First-principles data

Formula & Symmetry & Case & Functional & Remark & Cell volume per atom [Å³/atom] & experimental value \\
\hline
monoclinic ordered Hg0.75Zn0.25Se0.25S0.5Te0.25 & Cm & - & Stillinger-Weber (force field) & - & 26.5 & - \\
monoclinic MgTiO3 & C2/m & - & DFT (PBEsol) & - & 11.5 & MgTiO3 (R-3): volume = 10.26 Å³/atom (diffraction) \\
orthorhombic WAl & Cmcm & - & DFT-LDA & - & 14.8 & - \\
TiCr2CN2 & P3m1 & - & HSE06 hybrid DFT & doubtful & 8.7 & - \\
tetragonal CaZn2GeSi & I-4m2 & - & DFT-LDA & - & 17.8 & - \\
monoclinic Ti2MoC & C2/m & - & rev-vdW-DF2 & - & 13.1 & - \\
InGa3AsSb3 & Cm & at 6 GPa & HSE06 hybrid DFT & - & 21.4 & - \\
rhombohedral InAl3BSb5 & R3m & - & PET-OMat-S (machine-learned potential) & - & 29.0 & - \\
orthorhombic Ti4In & Immm & - & r2SCAN meta-GGA & - & 18.1 & - \\
tetragonal LiAgZnBr4 & I-4 & - & DFT-LDA & - & 25.4 & - \\
tetragonal WNb6Pd & I4/mmm & - & DFT-LDA & - & 16.6 & - \\
trigonal ordered In0.5Al0.5P & P3m1 & - & DFT-LDA & - & 22.2 & - \\
orthorhombic BiInO3 & Pmc2_1 & - & r2SCAN meta-GGA & - & 15.4 & BiInO3 (Pna21): volume = 13.99 Å³/atom (diffraction) \\
hexagonal RbScO2 & P6_3/mmc & +1% uniaxial strain parallel to [1-100] & DFT (PBEsol) & - & 14.4 & unstrained RbScO2 (P63/mmc): volume = 14.63 Å³/atom (diffraction) \\
BaRu2P2 & Fmmm & - & r2SCAN+SOC & - & 19.9 & - \\
TaNbAs2P2 & P-1 & - & r2SCAN+D3(BJ)-ATM & - & 17.0 & - \\